First-principles data

| Formula | Space group | Case | experimental value | Functional | Remark | Result |
|---|---|---|---|---|---|---|
| t-selenium | - | - | volume 26.10 Å³/atom (diffraction) | optB88-vdW | doubtful: it relaxed to a cell whose proportions differ from the given one's by over 8% | average volume per atom 26 Å³ per atom |
| TaHfVC3 | P-3m1, No. 164 | P-3m1-ordered, unlike-pair fraction 17% | - | PBEsol | doubtful: it includes the strain energy of another functional's geometry | ΔE_f -0.7 eV/atom |
| MoWO6 | - | isolated sheet, biaxial strain ε_∥ = +4.5% | - | HSE06@PBE | doubtful | VBM depth below vacuum 10.2 eV |
| ZnSiO3 (zinc metasilicate) | C2/m, No. 12 | uniaxial [010] strain of -2.25% | - | GW (G0W0@PBE) | - | calculated bandgap energy 5.1 eV |
| Pb7S6Se | C2/m | +2% uniaxial strain along [001], other dimensions held | - | r2SCAN | doubtful | electron band mass 0.17 mₑ |
| Ga2SbAs | Pmm2, No. 25 | ε_biax = +2% in the (001) plane, all other strains zero | - | MACE-MPA-0 (machine-learned potential) | - | total energy per atom referenced to zero strain 7.098 meV per atom; average in-plane stress (tensile positive) 2.046 GPa |
| RhTbSi3 | I4mm, No. 107 | -0.75% isotropic strain within the (001) plane | - | PBE | - | average volume per atom 17 Å³ per atom |
| RhRu | Pm-3m, No. 221 | - | - | PBE | doubtful | DOS at E_F 1.697 states/eV per atom |
| WRb2Cl6 | Fm-3m, No. 225 | - | volume 27.42 Å³/atom (293 K, diffraction) | PBE | - | average volume per atom 29 Å³ per atom |
| NiPdCo6 | Pm, No. 6 | -4.5% isotropic strain within the (001) plane | - | PBEsol | - | maximum distance from Co to its first-shell neighbors 2.624 Å; lattice strain Δd/d_0 of the (001) planes 2.738 % |
| AlFeLa2O6 | P4/mmm, No. 123 | - | - | PBEsol | - | electronic DOS in a window of about ±0.2 eV centered on the Fermi energy 0.269 states/eV per atom; spin polarization near the Fermi level -56.59 % |
| NbTaHf6C8 | C2/m, No. 12 | -4.5% isotropic strain within the (001) plane | - | PBEsol | - | electronic DOS in a window of about ±0.4 eV centered on the Fermi energy 0.229 states/eV per atom; total energy per atom referenced to zero strain 99.75 meV per atom; average in-plane stress (tensile positive) -31.14 GPa |